How well do first-principles methods describe alpha-P4S3I2?

### Volume
| source | value | notes |
|---|---|---|
| r²SCAN+rVV10 | 28.91 Å³/atom | calculated |
| experiment | 29.18 Å³/atom | diffraction |
| experiment | 28.89 Å³/atom | 180 K, diffraction |